r2SCAN+rVV10 run on CrVP2S6 in No. 5 finished: mean atomic volume = 20 Å^3/atom
r2SCAN+rVV10 run on Ca2(CN2)Te in No. 12 finished: mean atomic volume = 20 Å^3/atom
r²SCAN run on K3(H2SO4)(HSO4)3 in No. 1 finished: mean atomic volume = 14 Å^3/atom
r²SCAN run on LaRhSi3 in No. 107 finished: mean atomic volume = 18 Å^3/atom
r2SCAN+U run on alpha-CrPO4 finished: mean atomic volume = 12 Å^3/atom; vs experimental value: volume = 11.74 Å³/atom (diffraction)
HSE run on AgAuGa2O4 in No. 166 finished: mean atomic volume = 12 Å^3/atom
r²SCAN run on Ca4EuO5 in No. 139 finished: mean atomic volume = 14 Å^3/atom
r2SCAN+rVV10 run on La2Pt3Pb2Bi2 in No. 119 finished: mean atomic volume = 27 Å^3/atom
r²SCAN run on La2AlO3N in No. 107 finished: mean atomic volume = 13 Å^3/atom
r²SCAN run on Li2Mn2Fe7Ge9 in No. 65 finished: mean atomic volume = 14 Å^3/atom
GGA-PBE run on BaBeAsH in No. 129, NSP calculation finished: mean atomic volume = 19 Å^3/atom
GGA-PBE run on Gd5Mo2O12 in No. 12 finished: mean atomic volume = 14 Å^3/atom
r²SCAN run on B19 WIr finished: mean atomic volume = 15 Å^3/atom; vs experimental value: volume = 14.78 Å³/atom (diffraction)
HSE run on 1T-LiTiS2 finished: mean atomic volume = 17 Å^3/atom; vs experimental value: volume = 16.03 Å³/atom (diffraction)
r2SCAN+rVV10 run on NdAuSb2 in No. 129 finished: mean atomic volume = 25 Å^3/atom
r²SCAN run on Mn6Pd3Pt7 in Pm-3m finished: mean atomic volume = 15 Å^3/atom